When the (100) face of rock-salt zirconium nitride in Fm3̄m, No. 225 (sites: 1) is calculated with RPA, on RPBE's structures, the E_ads(H) from the RPA is -0.08 eV. We ran r2SCAN on Al₈Cu₄Na in I4/mmm, No. 139 (no spin) and found that its volume per atom is 15 Å^3/atom. As measured, CoPu3 (Cmcm) has a density of 14.76 g/cm³ (orthorhombic, X-ray density). When CoPu₃ in Cmcm, No. 63 is calculated with r2SCAN, the density ρ is 13.97 g/cm³, the decomposition energy (negative if stable) is -1 meV per atom, the atomization energy per atom is 3.64 eV per atom and the Fermi-level density of states is 1.79 per eV per atom. We ran r²SCAN+rVV10 on the (0001) surface of Ni2Te4Br in R-3m (no spin) and found that its workfunction is 4.6 eV. When O₄TiV₂ in Cmmm, No. 65 is calculated with r²SCAN+U, the net spin moment is 0.0 μB per atom. We ran HSE06 without dispersion (on r²SCAN+D4's structures) on Nb₃Se₂ in I4/mmm, No. 139 (scheme: MBD-FI, parts: layers) and found that its exfoliation energy (HSE06, no vdW correction) is 1.6 meV Å⁻². In the lab, Nd2S3 (phase not stated) shows a band gap of 2.7 eV. When alpha-neodymium(III) sulfide is calculated with an optimally tuned hybrid (remark: 4f levels left out), the theoretical band gap is 1.7 eV. When Bi₃LaTe₆ in P2₁/m, No. 11 is calculated with r2SCAN, the B0 is 27 GPa. When Ba₃Hf₂Se₇ in I4/mmm, No. 139 is calculated with r²SCAN+rVV10, the formation energy from the elements is -2.0 eV per atom. When Al₈O₂₈PdSi₇ in P1, No. 1 is calculated with r2SCAN, the maximum on-site magnetic moment is 0.14 μ_B, the saturation magnetic polarisation Js is 0.00 T and the magnetic energy difference ΔE = E_other − EFM (lowest-energy other order) is 1 meV per magnetic atom. We ran r2SCAN on Mn₄Ni₁₅Sb in P4/mmm, No. 123 (remark: the magnetic order is undecided) and found that its maximum on-site magnetic moment is 3.57 μ_B, its saturation magnetic polarisation Js is 1.17 T, its magnitude of the spin polarisation P at the Fermi energy is 24 % and its magnetic energy difference ΔE = E_other − EFM (lowest-energy other order) is 3 meV per magnetic atom. Experimentally, LiCuIn2Se4 (alloy, I-42d) has a band gap of 1.5 eV. We ran r2SCAN on LiCuIn2Se4 in I-4 and found that its theoretical band gap is 0.8 eV. We ran r²SCAN+rVV10 on AgTe₂Tm in P3̄m1, No. 164 (remark: 4f moments left out) and found that its net spin moment is 0.0 μB per atom. We ran RPA, on RPBE's structures on the (111) surface of DyTl3 in Pm-3m (remark: relaxed again to a volume 8% larger than its try's) and found that its adsorption energy of CO in the random phase approximation is -0.70 eV. When Ag₂₄F₄₈Mg₇Ti in P1̄, No. 2 is calculated with r2SCAN, the formation energy from the elements is -2.0 eV per atom. We ran HSEsol on As₁₆CMg₈Sn₇ in I4̄, No. 82 and found that its volume per atom is 26 Å^3/atom. We ran r2SCAN on half-Heusler PtSbSc and found that its volume per atom is 21 Å^3/atom. When Cs₂Pb₂Se₃ in C2/c, No. 15 is calculated with r²SCAN+rVV10, the density ρ is 5.98 g/cm³, the decomposition energy (negative if stable) is 1 meV per atom and the atomization energy per atom is 3.25 eV per atom. When Co3Ru in Fm-3m is calculated with r2SCAN, the formation energy from the elements is 0.1 eV per atom. We ran r2SCAN on Be₃Pt₅ in P4/mmm, No. 123 and found that its modulus of rigidity is 88 GPa and its Young's modulus of elasticity is 236 GPa. We ran RPBE on the (211) face of Cd₄Sn₂Sr in P4₂/mnm, No. 136 (remark: relaxed again to a volume 9% larger than its try's) and found that its RPBE-calculated carbon adsorption energy ΔE_C* is 3.86 eV. When a neutral Ga vacancy in Y2PdGa in Pmma (Ga-rich) is calculated with r2SCAN, the formation energy E_f is 2.1 eV. We ran HSE06 on AsLa₈O₄₈Sb₇Ti₈ in P312, No. 149 and found that its theoretical band gap is 4.7 eV. We ran r2SCAN on ordered Cd₀.₁₂₅Zn₀.₈₇₅Se in F4̄3m, No. 216 and found that its electron band mass is 0.13 m0.